Simulation summary

Q: What does PBE+D3(BJ) give for hexagonal InS (P6_3/mmc, no. 194)?
A: The theoretical smallest valence-to-conduction band gap at the same k-point is 0.808 eV.
When InS (orthorhombic, Pnnm) is measured, the smallest direct gap is 2.58 eV (single crystal, 10 K, optical absorption).

Q: What does HSEsol give for rhombohedral Sc2InGaSe6 (R3, no. 146)?
A: The theoretical smallest valence-to-conduction band gap at the same k-point is 1.616 eV.

Task: estimate the HSE06@PBE result for wurtzite BeO (P63mc) (+3% uniaxial strain along [11-20], other dimensions held).
Answer: theoretical smallest valence-to-conduction band gap at the same k-point 9.127 eV
Experiment gives unstrained BeO (P63mc) a band gap of 10.5 eV.

Task: estimate the GW (G0W0@PBE) result for trigonal ordered In0.5Ga0.5N (P3m1, no. 156) (at 6 GPa).
Answer: theoretical smallest valence-to-conduction band gap at the same k-point 0.964 eV
Experimentally, In0.5Ga0.5N (alloy, wurtzite, P63mc) has a band gap of 1.75 eV (film, 295 K, optical absorption).